Computed values

Experiment gives SrSnO3 (Pnma) a volume of 13.07 Å³/atom (diffraction). With HSE06, we obtain for strontium stannate (SrSnO3) in C2/m, #12 an average volume per atom of 15 Å³/atom.
Calculations on Pb2SrTe3 in Immm, #71 with PET-OMat-S (machine-learned potential) yield an average volume per atom of 36 Å³/atom.